DFT results

With PBEsol0, we obtain for tetragonal strontium dicarbide ((110) biaxial strain, ε = -1.2%) a computed minimum direct energy gap of 4.419 eV.

With r²SCAN, we obtain for In3Al2GaSb6 [P31m] (+1.5% biaxial strain in the (0001) plane) a computed minimum direct energy gap of 0.398 eV.

Calculations on tetragonal MgIn2SnAs4 [I-42m] (biaxially strained by +1.5% in the (001) plane, cell otherwise fixed) with evGW0@r2SCAN yield a computed minimum direct energy gap of 0.697 eV.

With HLE17, we obtain for rhombohedral AlB3As4 [R3m] (at a pressure of 8 GPa) a computed minimum direct energy gap of 1.224 eV.

As measured, unstrained Se (P3221) has a smallest direct gap of 1.95 eV (at an unstated temperature). Calculations on trigonal elemental selenium ((10-10) biaxial strain, ε = -3%) with PBEsol+D3(BJ) (remark: doubtful: the gap is so narrow that the bands may be crossed or inverted) yield a computed minimum direct energy gap of 0.475 eV.

With RS-DDH, we obtain for Ag2ZnSnS4 [I-42m] (+1% biaxial strain in the (110) plane) a computed minimum direct energy gap of 1.408 eV.

Calculations on orthorhombic Rb2Li2TeSe [Imma] (-1% uniaxial deformation along [001]) with DD-r2SCANH+SOC yield a computed minimum direct energy gap of 3.969 eV.

Calculations on tetragonal ZnGa2SiAs4 [I-42m] ((100) biaxial strain, ε = +1%) with r²SCAN yield a computed minimum direct energy gap of 1.178 eV.